Simulation summary

Formula	Space group	Case	experiment	Functional	Remark	Result
AlGaN2	P3m1, trigonal	-	-	r2SCAN meta-GGA	-	volume 11 Å³/atom
gallium antimonide	P4/mmm, tetragonal	-	GaSb (F-43m): formation enthalpy -41.9 kJ/mol	r2SCAN meta-GGA	doubtful: it includes the strain energy of another functional's geometry	energy of formation 0.3 eV/atom
AlGa2ScS6	R3, rhombohedral	-	-	PET-MAD-S 1.6 (machine-learned potential)	-	elastic constant C44 29.24 GPa; Poisson's ratio (Hill average) 0.331; longitudinal speed of sound in a polycrystal 6.241 km/s; transverse speed of sound in a polycrystal 3.138 km/s; elastic Debye temperature 394.6 K
Ga6Te3Se2S	-	sheet, +6% uniaxial strain along a shortest lattice vector, other dimensions held	-	r2SCAN meta-GGA	-	energy relative to the unstrained cell 24.04 meV/atom; uniaxial stress, positive in tension 3.629 N/m
Fe5CoTe6	P-3m1	-	-	MACE-MPA-0 (machine-learned potential)	without LO-TO splitting	top optical phonon 205 cm-1
MnAs2O4	P42/mbc, tetragonal	-	-	PBE+U	-	net moment 0.0 μB/atom
zirconium disilicide	I4/mmm, tetragonal	-	-	DFT (PBE)	-	lowest optical phonon at the zone centre (negative if imaginary) 165.3 cm⁻¹
GaInAl2TeSe3	-	nanosheet, ε_biax = +2% in plane	-	PBE0@PBE	doubtful	ionization energy 6.6 eV
AlB2N3	Cm, monoclinic	[010]–[100] shear strain: +1.2%	-	rev-vdW-DF2	-	mean distance to the nearest neighbour 1.543 Å; shortest distance from B to its first shell of neighbours 1.480 Å; longest distance from B to its first shell of neighbours 1.491 Å
InBNP	P3m1, trigonal	-0.8% isotropic strain within the (0001) plane	-	PET-MAD-S 1.6+D3(BJ) (machine-learned potential)	-	lowest optical phonon at the zone centre (negative if imaginary) 132.9 cm⁻¹
Sn2GeSi	R3m, rhombohedral	-	-	DFT (PBE)	-	volume 29 Å³/atom
ZrHf2SiO8	Amm2, orthorhombic	-	-	DFT (PBEsol)	-	calculated smallest direct gap 3.484 eV
chromium disulfide	P-3m1, trigonal	-	-	r2SCAN+rVV10	-	density of states within about 0.2 eV of the Fermi level 0.537 states/eV per atom; mean Fermi velocity 3.691 10⁵ m/s; spin polarisation near the Fermi level 69.20 %; largest spin moment on one atom 2.471 μB
Li3Na3Sb2	P3m1, trigonal	-	-	DFT (PBE)	-	density 2.783 g/cm³; mean distance to the nearest neighbour 2.943 Å; lattice constant a 5.064 Å; lattice constant c 8.955 Å; mean distance from the Sb site to its 11 nearest neighbours 3.136 Å
Y2TaNbO8	C222	+2.4% uniaxial strain along [001]	-	PBE0@PBE	-	calculated band gap 4.6 eV
Ta4CrGe2Si	I4/mcm	-	-	DFT (PBE)	-	largest spin moment on one atom 1.900 μB